formula	space group	system	method	remark	calculated band gap [eV]	experiment
Al8 N1 P7	R3m, rhombohedral	-	DFT-LDA	-	0.83	-
Al6 Ga1 P7	Cm, monoclinic	biaxially strained by -3% in the (010) plane, cell otherwise fixed	PBE0	-	2.60	-
Mg1 O4 Y2	I4/mmm, tetragonal	pressure: 2 GPa	HSE06@PBE	-	4.81	-
Cu2 Ni1 Sn1	Pm, monoclinic	-	DFT (PBE)	-	0.00	-
ordered Sn0.5GeSi1.5N4	C2/m, monoclinic	[100] axis strained uniaxially by +1.2%	DFT (PBEsol)	-	1.13	-
ordered Mg0.25Zn0.75O	Pmm2, orthorhombic	-1.5% isotropic strain within the (001) plane	HSE06@PBE	-	2.89	Mg0.25Zn0.75O (alloy, P63mc): band gap 3.83 eV (film, optical absorption)
Al1 Ga2 In3 Sb6	P3m1, trigonal	P3m1 ordering, 0% unlike pairs	DFT (PBE)	-	0.00	-
Zr3CN	R-3	+1.6% uniaxial strain along [0001]	WC	-	0.00	-
tricalcium diphosphide	P-3m1, trigonal	-	HSE06 hybrid DFT	-	2.08	-
CdMgSSe	Cm	-	HSE06@PBE	-	2.53	-
B5P3AsSb	R3m	-	DFT-LDA	doubtful: the gap is so narrow that the bands may be crossed or inverted	0.14	-
Ba1 I1 P1 Pb1	Pmm2, orthorhombic	-	DFT (PBEsol)	doubtful: the gap is so narrow that the bands may be crossed or inverted	0.03	-
Ca1 O6 Pb1 Zr2	Pmm2, orthorhombic	-	r2SCAN meta-GGA	-	3.71	-
ordered BaZr0.5Ti0.5O3	Fm-3m, cubic	[001] axis strained uniaxially by +1%	HSE06 hybrid DFT	-	3.91	unstrained BaZr0.5Ti0.5O3 (alloy, Pm-3m): band gap 3.3 eV (diffuse reflectance)
Pt1 S4 V1	P2/m, monoclinic	pressure: 2 GPa	HSE06 hybrid DFT	-	0.00	-
ordered W0.5Mo0.5Se2	P-6m2, hexagonal	biaxially strained by +2% in the (0001) plane, cell otherwise fixed	HSE06@PBE	-	1.17	W0.5Mo0.5Se2 (monolayer, P63/mmc): optical gap 1.63 eV (monolayer, 12 K, photoluminescence)
Al1 Ge1 Mn3	Pm-3m, cubic	pressure: 10 GPa	r2SCAN meta-GGA	-	0.00	-
strontium digallide	P6/mmm, hexagonal	-	TPSS	-	0.00	-
ordered Cd0.25Mg0.75O	P3m1, trigonal	strained +3.6% in shear between [0001] and [11-20]	PBEsol+D3	-	1.09	-
Hg2STe	P3m1	-2% biaxial strain in the (0001) plane	AM05	-	0.00	-
Al1 Ga3 In2 N6	P3m1, trigonal	-	PBE+D3(BJ)	-	0.55	-
CuNi4GaSe8	F-43m	+1.5% biaxial strain in the (110) plane, other dimensions held	r2SCAN meta-GGA	-	0.00	-
SiGe	P-6m2	-	DFT (PBEsol)	-	0.25	Si0.5Ge0.5 (alloy, amorphous): optical gap 1.43 eV (film, hydrogenated a-Si,Ge:H, about 50 at.% Ge, magnetron sputtered, Tauc plot)
Ge2 Ir1 Pt1	Pmn21, orthorhombic	pressure: 12 GPa	TPSS	-	0.00	-